Computed values

Calculations on tetragonal Pb4SnSe5 [I4/mmm] with PBE yield a formation energy from the elements of -0.54 eV per atom. With PBE, we obtain for trigonal TiMoAl [P3m1] a density ρ of 5.829 g/cm3, a mean nearest-neighbour (NN) spacing of 2.795 Å, an a-axis lattice constant of 2.825 Å, a unit-cell parameter c of 7.040 Å and a ⟨dNN⟩ (Mo site, 12-fold coordination) of 2.838 Å. With PBEsol, we obtain for GeSiO4 [P2] (remark: without LO-TO splitting) a highest phonon wavenumber at q = 0 (without LO–TO splitting) of 1090 cm⁻¹. Calculations on monoclinic Bi3Mn2FeO9 [C2/m] with r2SCAN yield a largest on-site spin moment of 4.100 μ_B. With EAM (force field), we obtain for hcp cobalt (+3.6% (0001) biaxial strain, out-of-plane dimension fixed) an E(ε) − E(0) of 36.41 meV atom⁻¹ and a mean in-plane normal stress in the tension-positive convention of 13.20 GPa. Calculations on monoclinic InZnSiN3 [Cc] (under biaxial strain of +1.2% in the (001) plane) with HSE06@PBE yield a computed electronic band gap of 2.77 eV. Calculations on tetragonal SiWO5 [I4mm] with LDA (remark: doubtful) yield an electron band mass of 1.07 m₀. Calculations on a sheet of W2MoS5Se (+1% uniaxial strain along a shortest lattice vector) with HSE06@PBE yield a computed direct band gap of 2.233 eV. With PBEsol, we obtain for wurtzite gallium phosphide [P63mc] an energy relative to zinc blende of 8.20 meV atom⁻¹. With TPSS, we obtain for orthorhombic HfMoSi [Pnma] a computed electronic band gap of 0.00 eV. Calculations on Heusler MnFe2Si with PBEsol yield a density of electronic states g(E) within roughly 0.2 eV on either side of the Fermi level of 1.003 states/eV per atom, a mean magnitude of the group velocity on the Fermi surface of 1.307 10⁵ m/s, a spin polarization near EF of 98.06 %, a largest on-site spin moment of 2.430 μ_B, a Drude plasma energy ħω_p averaged over directions of 2.659 eV and a ρ0λ averaged over transport directions of 12.15 10⁻¹⁶ Ω m². With PBE, we obtain for monoclinic ReMoO5 [Cc] (under biaxial strain of -2% in the (100) plane) a d_max from Re to its first coordination shell of 2.082 Å and a strain along the (100) plane normal of 1.074 %. Calculations on tetragonal AgLi2N [P4/mmm] with PBEsol yield a computed electronic band gap of 0.20 eV. With PET-OMAD-S (machine-learned potential), we obtain for trigonal ZrMoN2 [P-3m1] (P-3m1-type order, 25% pairs of dissimilar atoms) an atomic volume of 10.8 A^3/atom. Calculations on Sn3GeSe4 [P4/mmm] with r2SCAN yield a density ρ of 5.956 g/cm3, a mean nearest-neighbour (NN) spacing of 2.904 Å, an a-axis lattice constant of 4.181 Å, a unit-cell parameter c of 11.88 Å and a ⟨dNN⟩ (Sn site, 6-fold coordination) of 2.972 Å. With PW91, we obtain for Al2Cu [I4/mmm] a density of electronic states g(E) within roughly 0.2 eV on either side of the Fermi level of 0.361 states/eV per atom. With SevenNet-0 (machine-learned potential), we obtain for monoclinic KCuH2O2 [Pm] a Hill shear modulus of 4.00 GPa and an aggregate Young's modulus Y (VRH) of 11.33 GPa. With r2SCAN, we obtain for tetragonal Fe3Co2Ni [P4/mmm] (+1.8% shear deformation between [100] and [001]) a density of electronic states g(E) within roughly 0.2 eV on either side of the Fermi level of 0.827 states/eV per atom, a spin polarization near EF of -66.59 %, a largest on-site spin moment of 3.055 μ_B, an E(ε) − E(0) of 1.484 meV atom⁻¹ and a shear stress of 2.310 GPa. Calculations on a two-dimensional (2D) nanosheet of GeZrBi2Br2 (at the lattice parameters of HfZrBi2Br2) with PBE yield a work function φ of 4.16 eV. With PET-OMAD-S+D3(BJ) (machine-learned potential), we obtain for monoclinic ordered Mg0.375Zn0.625O [Pm] (-2% uniaxial strain parallel to [001]) an E(ε) − E(0) of 1.494 meV atom⁻¹ and a σ_uniaxial (tensile > 0) of -1.987 GPa. Calculations on monoclinic ordered In0.5Sc0.5N [C2/m] with PBE yield a ⟨dNN⟩ (In site, 6-fold coordination) of 2.334 Å. With PBE, we obtain for monoclinic YGa2AlN4 [Pm] an electron band mass of 0.19 m₀. With LDA (VWN), we obtain for rutile germanium dioxide [P42/mnm] a computed electronic band gap of 1.10 eV. In the lab, it shows a band gap of 4.68 eV (rutile, 10 K, optical absorption). Calculations on trigonal Ag2PdGe [P3m1] (under 5 GPa) with vdW-DF2 yield a computed electronic band gap of 0.00 eV.